DFT results

According to PBE+D3(BJ), B₂NP (Cm, No. 8) (+1.5% uniaxial deformation along [010]) has a bulk modulus K of 184 GPa. According to DFT-PBEsol, InGaN2 (P-4m2) (-2% biaxial strain in the (110) plane) has a bulk modulus K of 170 GPa. At the PET-OMAD-S (machine-learned potential) level, CaGaGeH (P3m1, No. 156) shows a bulk modulus K of 54 GPa. At the DFT-PBEsol level, cubic boron arsenide (+2% biaxial strain parallel to (001)) shows a bulk modulus K of 125 GPa. In experiments on unstrained BAs (zinc blende, F-43m), the bulk modulus is 148 GPa. At the DFT-PBEsol level, the lead tin selenide Pb₂SnSe₃ (I4/mmm, No. 139) shows a bulk modulus K of 54 GPa. At the DFT-PBEsol level, L12 Zr₃Al shows a bulk modulus K of 106 GPa. At the PET-OMAD-S (machine-learned potential) level, Cr3Si-type V₃Au shows a bulk modulus K of 195 GPa. According to PW91, the W-Nb compound WNb₃ (P4/mmm, No. 123) has a bulk modulus K of 201 GPa. According to DFT-PBEsol, perovskite-type YRh₃B has a bulk modulus K of 203 GPa. According to DFT-PBEsol, the cesium rubidium iodide CsRb₂I₃ (P3̄m1, No. 164) has a bulk modulus K of 13 GPa. According to PET-OMAD-S (machine-learned potential), L21 ScPd₂Al has a bulk modulus K of 133 GPa. At the DFT-PBE level, K₂HF (P4/mmm, No. 123) shows a bulk modulus K of 21 GPa. At the DFT-PBEsol level, the lithium thallium selenide LiTlSe₂ (I4̄2d, No. 122) shows a bulk modulus K of 31 GPa. At the PET-OMAD-S (machine-learned potential) level, Al₂SbAs (P4̄m2, No. 115) shows a bulk modulus K of 58 GPa. According to PET-OMAD-S (machine-learned potential), GaBSb₂ (P4̄m2, No. 115) has a bulk modulus K of 69 GPa. At the PET-OMAD-S (machine-learned potential) level, half-Heusler yttrium platinum bismuthide shows a bulk modulus K of 91 GPa. According to PET-MAD-S 1.6 (machine-learned potential), the tungsten iridium germanide WIrGe₂ (Fm3̄m, No. 225) has a bulk modulus K of 221 GPa. At the DFT-r2SCAN level, aluminum shows a bulk modulus K of 93 GPa. Experimentally, it has a bulk modulus of 70 GPa (typical value). At the DFT-PBEsol level, the scandium indium nitride ScInN₂ (R3̄m, No. 166) (under +1.8% shear between [0001] and [11̄00]) shows a bulk modulus K of 196 GPa. At the PET-OMAD-S (machine-learned potential) level, Na₄Br₃Cl (Pm3̄m, No. 221) shows a bulk modulus K of 22 GPa. According to PET-OMAD-S (machine-learned potential), A15 Ta₃Sb has a bulk modulus K of 188 GPa. According to DFT-PBEsol, the indium aluminum oxide InAlO₃ (R3m, No. 160) (-1.2% biaxial strain parallel to (0001)) has a bulk modulus K of 209 GPa. At the PET-OMAD-S (machine-learned potential) level, the cadmium zinc selenide CdZn₂Se₃ (I4̄m2, No. 119) shows a bulk modulus K of 58 GPa. According to DFT-PBEsol, M-yttrium niobate has a bulk modulus K of 155 GPa. At the PET-OMat-S (machine-learned potential) level, NbMoCN (P3m1) shows a bulk modulus K of 304 GPa. According to DFT-PBEsol, the cadmium mercury sulfide CdHgS₂ (P4̄m2, No. 115) has a bulk modulus K of 61 GPa. According to DFT (LDA), zinc-blende beryllium selenide (F4̄3m, No. 216) has a bulk modulus K of 84 GPa. As measured, BeSe (F-43m) has a bulk modulus of 92.2 GPa. According to DFT (LDA), the titanium cadmium carbide Ti₃CdC (Pm3̄m, No. 221) has a bulk modulus K of 171 GPa. According to DFT-PBEsol, rhombohedral bismuth (P = 4 GPa) has a bulk modulus K of 61 GPa. In experiments on Bi (R-3m) at ambient pressure, the bulk modulus is 31.5 GPa (298 K, isothermal). According to DFT-PBEsol, zinc selenide (P6₃/mmc, No. 194) has a bulk modulus K of 83 GPa. In the lab, ZnSe (F-43m) shows a bulk modulus of 61.8 GPa. At the DFT-PBEsol level, Li2O (Fm-3m) shows a bulk modulus K of 83 GPa. Experiment gives it a bulk modulus of 90 GPa (anti-fluorite). According to PET-OMAD-S (machine-learned potential), CrB-type calcium monosilicide has a bulk modulus K of 54 GPa.